Calculated properties

Li<sub>6</sub>Ca<sub>3</sub>Sn<sub>5</sub> (space group Immm), (001) surface; r²SCAN (remark: on (001), N next to Ca, H to Ca and Sn); dissociation barrier of adsorbed NH<sub>3</sub> (r2SCAN): 1.03 eV; r2SCAN E<sub>act</sub> for surface dissociation of NH<sub>3</sub> (gas-phase initial state): 0.21 eV; r2SCAN transition-state energy for NH<sub>3</sub> dissociation: 0.206 eV
Cs<sub>6</sub>K<sub>7</sub> (space group P6<sub>3</sub>/mmc), (20-23) surface; r²SCAN+rVV10; specific surface energy: 0.12 J/m2
In15WSe16S8 (space group Cm); r²SCAN+rVV10; shear modulus: 7 GPa; Young's modulus E: 20 GPa
perovskite CaTaO<sub>2</sub>N, (001) surface; r²SCAN; specific surface energy: 1.21 J/m2
MgScGaO<sub>4</sub> (space group R3m), (10-11) surface; r²SCAN; specific surface energy: 1.24 J/m2
Sc<sub>3</sub>SbS (space group Pnma), (103) surface; r²SCAN+rVV10; work function Φ: 3.32 eV
monoclinic BaIrO<sub>3</sub> (space group C2/m), neutral oxygen vacancy (VO), in the oxygen-rich limit; r²SCAN; E<sub>form</sub>: 2.79 eV
Ti<sub>2</sub>Zn<sub>2</sub>In (space group Cmmm); r²SCAN+rVV10; calculated energy gap: 0.00 eV
zinc-blende ZnS (space group F-43m); r²SCAN; mass density: 4.13 g/cm3; cohesive energy E<sub>c</sub>: 3.18 eV atom⁻¹ [measured: density = 4080 kg/m³ (polycrystal, standard CVD), cohesive energy = 609 kJ/mol (zinc blende)]
BeSnP<sub>2</sub> (space group I-42d), fluorine in an interstitial position (F<sub>i</sub>); r²SCAN, against HSE06's band edges; donor depth below E<sub>c</sub>: 0.94 eV; acceptor CTL w.r.t. VBM: 0.70 eV; depth ΔE of the deepest defect level from the closer of E<sub>c</sub> and E<sub>v</sub>: 0.70 eV
YB6 (space group Pm-3m), face: (1 0 0); r²SCAN+rVV10; surface energy of the most stable (100) termination: 2.34 J/m2; (100) work function for the energetically most favorable termination: 4.51 eV
Cr3N2 (space group R-3c); r²SCAN; atomic volume: 9.8 Å³ per atom
HoAl3 (space group Pm-3m); r²SCAN; formation enthalpy: -0.46 eV atom⁻¹
HfZr (space group P4/mmm); r²SCAN+rVV10; atomic volume: 22.6 Å³ per atom
Ta<sub>6</sub>Mo<sub>5</sub>Pt (space group Immm); r²SCAN; mass density: 14.68 g/cm3; E<sub>compound</sub> − E<sub>competing</sub> phases: -28 meV atom⁻¹; cohesive energy E<sub>c</sub>: 7.11 eV atom⁻¹; density of states at the Fermi level: 0.45 per eV per atom
cubic GaAs, palladium replacing gallium (PdGa); r²SCAN, against HSE06's band edges; acceptor CTL w.r.t. VBM: 0.67 eV; depth ΔE of the deepest defect level from the closer of E<sub>c</sub> and E<sub>v</sub>: 0.67 eV
Cu<sub>8</sub>Mg<sub>4</sub>Ge<sub>4</sub>PTe<sub>15</sub> (space group Cm); HSEsol; calculated energy gap: 0.00 eV
Ta<sub>3</sub>In (space group P4/nmm); r²SCAN+rVV10; net spin moment: 0.00 Bohr magnetons per atom
CsPb<sub>2</sub>I<sub>5</sub> (space group I4/mcm), (101) surface; r²SCAN+rVV10; specific surface energy: 0.22 J/m2
Sr<sub>2</sub>IrO<sub>4</sub> (space group Pbam); r²SCAN; atomic volume: 14.1 Å³ per atom [measured: Sr2IrO4 (I41/acd): volume = 13.89 Å³/atom (diffraction)]
HfRhSi (space group Pnma); r²SCAN; net spin moment: 0.00 Bohr magnetons per atom
forsterite (Mg<sub>2</sub>SiO<sub>4</sub>) (space group Pnma), magnesium interstitial (Mg<sub>i</sub>); the study of a defect (r²SCAN, against HSE06's band edges); defect formation energy for a midgap Fermi level, minimized over the allowed atomic chemical potentials: 1.25 eV; energy to form the interstitial from its elemental reservoir at a mid-gap Fermi level: 0.13 eV
TiW<sub>3</sub> (space group Fm-3m), compare: mixture; PBEsol against the same mixture relaxed again; E(compound) − E(competing-phase mixture) in PBEsol: 24 meV atom⁻¹
FeNi<sub>8</sub> (space group I4/mmm), (211) surface; r²SCAN; specific surface energy: 2.52 J/m2
Hf<sub>3</sub>AlC (space group Cmcm); GGA-PBEsol; net spin moment: 0.00 Bohr magnetons per atom
celestine (SrSO<sub>4</sub>) (space group Pnma); r²SCAN; elongation of the equilibrium crystal shape: 1.08; flatness of the minimum-surface-energy crystal shape: 1.13; area fraction of the dominant facet family in the Wulff shape: 52 %; mean surface energy of the equilibrium morphology: 0.45 J/m2; E<sub>f</sub> of a 5 nm nanoparticle: -2.371 eV atom⁻¹; Wadell sphericity of the Wulff polyhedron: 0.87
TlSrVO<sub>4</sub> (space group P2<sub>1</sub>2<sub>1</sub>2<sub>1</sub>); r²SCAN; calculated direct gap E<sub>g</sub>^dir: 3.58 eV
VGa<sub>15</sub>Bi<sub>8</sub>P<sub>8</sub> (space group C2); r²SCAN+rVV10; calculated energy gap: 0.59 eV
In<sub>2</sub>SnBr<sub>6</sub> (space group P-1), (001) surface; r²SCAN+rVV10; specific surface energy: 0.07 J/m2
YMgO (space group Cmce); r²SCAN; mass density: 3.41 g/cm3; E<sub>compound</sub> − E<sub>competing</sub> phases: 66 meV atom⁻¹; cohesive energy E<sub>c</sub>: 5.02 eV atom⁻¹; density of states at the Fermi level: 0.17 per eV per atom
Gd<sub>15</sub>Bi<sub>16</sub>ScO<sub>48</sub> (space group R3); HSE; calculated energy gap: 3.85 eV
Pr<sub>2</sub>CuGa<sub>3</sub> (space group P3m1); r²SCAN; shear modulus: 28 GPa; Young's modulus E: 74 GPa